crystal  space group  case  theory  remark  result  experiment
La7YO12  Pm, monoclinic  -  DFT-PBEsol  -  cell volume per atom 15.1 Å³/atom  -
C5H5ClISb  P21/m, monoclinic  -  r2SCAN+D3(BJ)  doubtful  electron effective mass m* 1.00 mₑ  -
Cs2PbZn2S4  C2/m, monoclinic  (001) plane strained biaxially by -0.8%  DFT-r2SCAN  -  direction-averaged hole mass mh (harmonic mean) 1.164 mₑ; 50th-percentile optical transition energy 5.713 eV; E_strained − E_unstrained 0.871 meV per atom; mean in-plane stress (negative in compression) -0.544 GPa  -
Ga2Te5  Cmc21, orthorhombic  uniaxially strained by +1.6% along [100], zero transverse strain  evGW@r2SCAN  -  calculated electronic band gap 1.47 eV  Ga2Te5 (I4/m): smallest direct gap = 1.36 eV (film, optical absorption corrected for scattering)